DFT results

Al2Ga3InN6 (Pm, no. 6) | LAK | calculated smallest direct gap 2.253 eV
Tl2CO3 (P6_3/mcm, no. 193) | HSE06@PBE | calculated smallest direct gap 2.048 eV
Bi2Te3 (R-3m, no. 166) | HSEsol | calculated smallest direct gap 0.490 eV [expt.: smallest direct gap = 0.18 eV]
AlGa2P3 (P3m1, no. 156) | WC | calculated smallest direct gap 1.699 eV
Al2ScYO6 (P-3m1, no. 164), at the lattice parameters of YLuAl2O6 | HSEsol | calculated smallest direct gap 5.579 eV
diamond (C) | GW (G0W0@PBEsol) | calculated smallest direct gap 7.345 eV [expt.: smallest direct gap = 7.3 eV (ultraviolet reflectance with Kramers-Kronig analysis)]
GeBi2Te4 (R3m, no. 160), +3% (0001) biaxial strain | HSEsol (remark: doubtful: the step to a band edge, which was taken from another method's bands, may not hold here) | calculated smallest direct gap 0.209 eV [expt.: unstrained GeBi2Te4 (R-3m): band gap = 0.2 eV]
MgSiO3 (C2/m, no. 12) | PBE | calculated smallest direct gap 4.684 eV [expt.: MgSiO3 (enstatite, Pbca): band gap = 8.8 eV (300 K, normal-incidence specular reflectance)]
ordered GaTe0.5Se0.5 (P6_3mc, no. 186), -3% (0001) biaxial strain | r2SCAN+rVV10 | calculated smallest direct gap 1.428 eV [expt.: GaTe0.5Se0.5 (alloy, monoclinic, C2/m): band gap = 1.8 eV (nanostructure, photoluminescence)]
ZrSi5N8 (R-3m, no. 166) | PBE0@PBE | calculated smallest direct gap 3.715 eV
SnTiBa2O6 (Pmm2, no. 25), -0.75% (001) biaxial strain | r2SCANh | calculated smallest direct gap 3.802 eV
cubic K3Sb (Fm-3m, no. 225), at 1 gigapascals | HSE06@PBE | calculated smallest direct gap 2.088 eV [expt.: K3Sb (cubic, Fm-3m): band gap = 1.4 eV (p-type photocathode)]
o-HfO2 (Pca2_1, no. 29) | GW (G0W0@PBEsol) | calculated smallest direct gap 6.407 eV [expt.: HfO2 (monoclinic, P21/c): smallest direct gap = 5.61 eV (powder, 300 K, diffuse reflectance)]
BiSbTe3, sheet | PBE | calculated smallest direct gap 1.086 eV
Al2In3BN6 (Cm, no. 8) | PBE | calculated smallest direct gap 1.003 eV
Ge4SSe2Te (Pm), +1% biaxial strain in the (001) plane | PBE | calculated smallest direct gap 0.710 eV
LiBO2 (P21/c) | HSE06@PBE | calculated smallest direct gap 7.450 eV [expt.: optical gap = 7.56 eV (vacuum-UV transmission cutoff)]
ordered Ge0.25Si0.75 (P-4m2, no. 115) | GW (G0W0@PBE) | calculated smallest direct gap 1.137 eV
Al3GaO6 (R-3), +2% biaxial strain in the (0001) plane, other dimensions held | PBEsol | calculated smallest direct gap 4.331 eV [expt.: Al3GaO6 (alloy, R-3c): band gap = 7.88 eV (film, XPS energy-loss onset)]
ZrSi2O6 (C222, no. 21), +4.5% (001) biaxial strain | PBE0@PBE | calculated smallest direct gap 7.571 eV
ZnSiO3 (Ibam, no. 72) | PBE0@PBE | calculated smallest direct gap 6.388 eV
GaAsP2S6 (P2_1, no. 4), at the lattice parameters of GaAsP2Se6 | SCAN | calculated smallest direct gap 1.316 eV
Mo3S4Te2, sheet | PBE0@PBE | calculated smallest direct gap 2.798 eV
ordered In0.5Al0.5P0.5As0.5 (P3m1, no. 156) | HSEsol | calculated smallest direct gap 1.346 eV